| Formula | Space group | Theory | Atomic volume [Å³ per atom] | observed |
|---|---|---|---|---|
| CsSbF$_{6}$ | R$\bar{3}$ | revPBE+D3 | 19.2 | volume = 18.62 Å³/atom (diffraction) |
| Ti$_{2}$CuAl | Pmmm | PET-OMAD-S (machine-learned potential) | 14.7 | - |
| GeIn$_{2}$Te$_{4}$ | R$\bar{3}$m | r2SCAN+rVV10 | 30.2 | - |
| ThNiIn | P$\bar{6}$2m | r2SCAN | 21.4 | - |
| Ni$_{3}$Cu | C2/m | EAM (force field) | 11.1 | - |
| CdInAlO$_{4}$ | R3m | SevenNet-0+D3(BJ) (machine-learned potential) | 12.5 | - |
| W$_{2}$Co$_{2}$BAs | Pmn2$_{1}$ | PBEsol | 11.6 | - |
| YSc$_{4}$In$_{2}$N$_{7}$ | Cm | PBEsol | 12.0 | - |
| Ga$_{2}$Al$_{2}$P$_{3}$Cl$_{3}$ | C2 | PET-OMat-S (machine-learned potential) | 20.8 | - |
| In$_{2}$GaAlN$_{4}$ | I$\bar{4}$ | GFN1-xTB (tight binding) | 14.7 | - |
| ordered Al$_{0.5}$Ga$_{0.5}$As | P3m1 | GFN1-xTB (tight binding) | 22.8 | - |
| TiTaO$_{4}$ | Cmmm | PBE | 11.5 | - |
| Cs$_{2}$ZrF$_{6}$ | P$\bar{3}$m1 | PBEsol | 19.3 | volume = 19.81 Å³/atom (diffraction) |
| tetragonal HfO$_{2}$ | - | vdW-DF-cx | 11.0 | HfO2 (P21/c): volume = 11.53 Å³/atom (diffraction) |
| TiWV$_{2}$Ge$_{8}$ | C222 | r2SCAN | 15.1 | - |
| ordered Hf$_{0.5}$Zr$_{0.5}$S$_{2}$ | Pc | PET-OMat-S (machine-learned potential) | 20.1 | - |